1. AgCu2AsTe4 (I-42m): DFT-r2SCAN volume per atom 28 Å³/atom
2. V2Mo2O11 (R-3m): r2SCAN+U E_f -2.0 eV/atom
3. La3BiO6 (Cmcm): an optimally tuned hybrid with spin-orbit coupling calculated band-gap energy 4.8 eV
4. Lu2NiIn2Sn4 (Cmmm): DFT-r2SCAN bulk modulus K 70 GPa
5. LaZnGa (P6_3/mmc): r2SCAN+rVV10 volume per atom 23 Å³/atom
6. Cu2BeSiTe4 (I-4): DFT-HSE06 calculated min. direct gap 1.71 eV
7. CaRh3P2 (C2/m): DFT-r2SCAN E_f -1.0 eV/atom
8. Ca2RuSi2 (C2/m): DFT-r2SCAN volume per atom 21 Å³/atom
9. Zr2GeTe (R3m), (01-18) face: DFT-r2SCAN γ_surf 1.1 J/m^2
10. Ga4Sb2O9 (Pbam): DFT-r2SCAN shear modulus G 59 GPa, modulus of elasticity 150 GPa
11. Pb7GeO16 (Immm): DFT-HSE06 calculated band-gap energy (incl. SOC) 0.20 eV
12. ScIrO4 (P2_1/c): r2SCANh calculated min. direct gap 1.19 eV, ρ 7.51 g/cm3, ΔE vs. competing phases 41 meV/atom
13. MgMo2O4 (Fd-3m), (100) face: r2SCAN+U (remark: may be polar) γ_surf 1.9 J/m^2
14. MgCdSe2 (P-4m2): a hybrid's calculation of manganese's light (HSE06 ΔSCF on r2SCAN+U's structure, scaled to measurement) E_em(Mn²⁺) 2.171 eV
15. Heusler LiAg2Sn, (311) face: DFT-r2SCAN (remark: perhaps lowered by a distortion) γ_surf 0.8 J/m^2
16. BaSi6ON8 (Imm2): DFT-r2SCAN shear modulus G 110 GPa, modulus of elasticity 274 GPa
17. Zr2Te (Pnma): DFT-r2SCAN net magnetic moment μ 0.0 μB per atom
18. BaMg11 (I4_1/amd), (001) face: DFT-r2SCAN γ_surf 0.8 J/m^2
19. Zn2Ta2O7 (Fd-3m): DFT-r2SCAN volume per atom 12 Å³/atom
20. Zn3BeS4 (I-42m), (110) face: r2SCAN+rVV10 E_vac − E_VBM (semilocal DFT) 6.43 eV, depth of the conduction band minimum below the vacuum level in semilocal DFT 3.06 eV
21. CaAg2Al3 (P6/mmm): DFT-r2SCAN shear modulus G 53 GPa, modulus of elasticity 130 GPa
22. Ag2HgSiTe4 (I-42m), (102) face: DFT-r2SCAN (remark: on (102), with the saddle 0.25 eV below the gas) energy barrier for dissociating gaseous H2O on the surface (r²SCAN) 0.00 eV
23. K2Ag2SnSe4 (P2/c), neutral vacancy on the selenium sublattice (VSe), selenium chemical potential at its upper limit: DFT-r2SCAN defect formation enthalpy ΔH_f 1.4 eV
24. VTc (Pm-3m): DFT-r2SCAN ρ 9.10 g/cm3, ΔE vs. competing phases -96 meV/atom, cohesion energy 5.92 eV/atom, Fermi-level density of states 0.32 per eV per atom
25. PbMg40Zn7N32 (Imm2), (010) surface: DFT-r2SCAN γ_surf 1.0 J/m^2
26. YThN2 (P4/mmm): DFT-r2SCAN shear modulus G 103 GPa, modulus of elasticity 258 GPa
27. fluorite-type MgF2 (Fm-3m): DFT-r2SCAN ρ 3.47 g/cm3, cohesion energy 4.84 eV/atom [experiment: MgF2 (P42/mnm): cohesive energy = 336.82 kcal/mol (single crystal, atomization enthalpy at 298.15 K); MgF2 (tetragonal, P42/mnm): density = 3.177 g/cm³ (single crystal, 298 K)]
28. Y2ScN3 (C2/c): DFT-HSE06 volume per atom 13 Å³/atom
29. NeNi32Ge16Si16 (P1), treated as non-magnetic: DFT-r2SCAN volume per atom 13 Å³/atom
30. K2Te2O5 (C2/c): DFT-r2SCAN E_f -1.5 eV/atom
31. Mg2CdZn2S5 (P1): DFT-r2SCAN volume per atom 22 Å³/atom
32. Hf2Ti3Ge4 (Pnma), (010) face: DFT-r2SCAN workfunction 4.9 eV